Computed values

Calculations on Hg2SeTe (space group #156) with Stillinger-Weber (force field) yield a V/N of 30.8 Å³/atom.
Calculations on In2GaN3 (space group #8) (biaxially strained by -0.5% in the (010) plane) with DFT-PBEsol yield a V/N of 13.9 Å³/atom.
Measurements on unstrained Mo2CoS4 (C2/m) find a volume of 15.82 Å³/atom (diffraction). With DFT-PBEsol, we obtain for Mo2CoS4 (space group #12) (biaxially strained by +1.5% in the (001) plane) a V/N of 14.8 Å³/atom.
Calculations on Fe2Co (space group #69) (biaxially strained by +0.75% in the (010) plane) with MEAM (force field) yield a V/N of 11.6 Å³/atom.
With DFT-PBE, we obtain for BaTaO3 (space group Pm-3m) a V/N of 14.1 Å³/atom.
With PBE+D3(BJ), we obtain for HfPtSe3Te (space group #156) (biaxially strained by +1% in the (0001) plane) a V/N of 23.9 Å³/atom.
In experiments on Ba2Ti2Fe2As4O (I4/mmm), the volume is 20.16 Å³/atom (298 K, diffraction). With DFT-PBEsol, we obtain for Ba2Ti2Fe2As4O (space group #139) a V/N of 19.1 Å³/atom.
In experiments on unstrained SiO2 (P3121), the volume is 12.58 Å³/atom (diffraction). With DFT (r2SCAN), we obtain for α-quartz SiO2 (space group P3221) (-1% biaxial strain in the (0001) plane) a V/N of 12.4 Å³/atom.
Experimentally, HfNBr (Pmmn) at ambient pressure has a volume of 21.12 Å³/atom (diffraction). With optB88-vdW, we obtain for hafnium nitride bromide (space group #59) (at 4 gigapascals) a V/N of 19.5 Å³/atom.
Calculations on In5AlN6 (space group #8) with DFT (r2SCAN) yield a V/N of 14.7 Å³/atom.
Calculations on Nb2SSe3 (space group #156) with DFT (LDA) yield a V/N of 20.5 Å³/atom.
With PET-OMat-S (machine-learned potential), we obtain for CaZnSeTe (space group #160) a V/N of 33.0 Å³/atom.
As measured, unstrained NbC (Fm-3m) has a volume of 11.16 Å³/atom (diffraction). Calculations on rock-salt niobium carbide (biaxially strained by -3% in the (111) plane) with DFT-PBE yield a V/N of 10.8 Å³/atom.
In experiments on LaAlO3 (Pm-3m), the volume is 11.11 Å³/atom (diffraction). Calculations on lanthanum aluminate (space group #74) with MACE-MPA-0+D3(BJ) (machine-learned potential) yield a V/N of 10.9 Å³/atom.
Calculations on W2Co2CuAl3 (space group #47) (at 8 gigapascals) with PET-MAD-S 1.6 (machine-learned potential) yield a V/N of 12.7 Å³/atom.
Calculations on cubic perovskite strontium hafnate with DFT-PBE yield a V/N of 14.4 Å³/atom.
When unstrained SiC (P3m1) is measured, the volume is 10.34 Å³/atom (diffraction). Calculations on 19H-silicon carbide (uniaxial [0001] strain of +3%) with DFT-PBEsol yield a V/N of 10.6 Å³/atom.
Calculations on Au2ZnSnSe4 (space group #121) with DFT (r2SCAN) yield a V/N of 26.0 Å³/atom.
Calculations on scandium arsenate (space group #82) with DFT (r2SCAN) yield a V/N of 22.5 Å³/atom.
Calculations on ZrHf3O8 (space group #71) with DFT (r2SCAN) yield a V/N of 12.5 Å³/atom.
Calculations on Ti3Mo5N8 (space group #25) (uniaxial [001] strain of -1.5%) with DFT (r2SCAN) yield a V/N of 9.8 Å³/atom.
With DFT-PBEsol, we obtain for NiAgIr2 (space group #99) a V/N of 13.8 Å³/atom.
In the lab, unstrained ScAlO3 (Pnma) shows a volume of 9.30 Å³/atom (293 K, diffraction). With rigid-ion Morse (force field), we obtain for scandium aluminate (space group #12) (biaxially strained by +1.5% in the (001) plane) a V/N of 10.6 Å³/atom.
Calculations on InGa3Sb4 (space group Pm) (-4.5% uniaxial strain along [001]) with PET-MAD-S 1.6 (machine-learned potential) yield a V/N of 29.7 Å³/atom.
With PET-OMAD-S (machine-learned potential), we obtain for In2Ga3YN6 (space group #156) a V/N of 13.8 Å³/atom.
Experimentally, unstrained VPt3 (Pm-3m) has a volume of 14.59 Å³/atom (diffraction). With PET-OMat-S (machine-learned potential), we obtain for Cu3Au-type VPt3 (biaxially strained by -0.5% in the (111) plane) a V/N of 14.9 Å³/atom.
With r2SCAN+rVV10, we obtain for GaAl2As3 (space group #156) a V/N of 22.7 Å³/atom.
With DFT-PBE, we obtain for ScGaAl2N4 (space group #8) (at 10 gigapascals) a V/N of 11.3 Å³/atom.
When Cu (Fm-3m) is measured, the volume is 11.81 Å³/atom (diffraction). With GFN1-xTB (tight binding), we obtain for 4H-copper a V/N of 14.0 Å³/atom.
In the lab, NaInBr4 (P212121) shows a volume of 32.80 Å³/atom (diffraction). With DFT (LDA), we obtain for NaInBr4 (space group #156) a V/N of 26.2 Å³/atom.
In the lab, Mo (Im-3m) shows a volume of 15.58 Å³/atom (diffraction). Calculations on body-centered cubic molybdenum with DFT (r2SCAN) yield a V/N of 15.6 Å³/atom.
Calculations on Ti2Ta2Ru5Ni (space group #99) (uniaxial [100] strain of -3.6%) with PET-OMat-S (machine-learned potential) yield a V/N of 14.6 Å³/atom.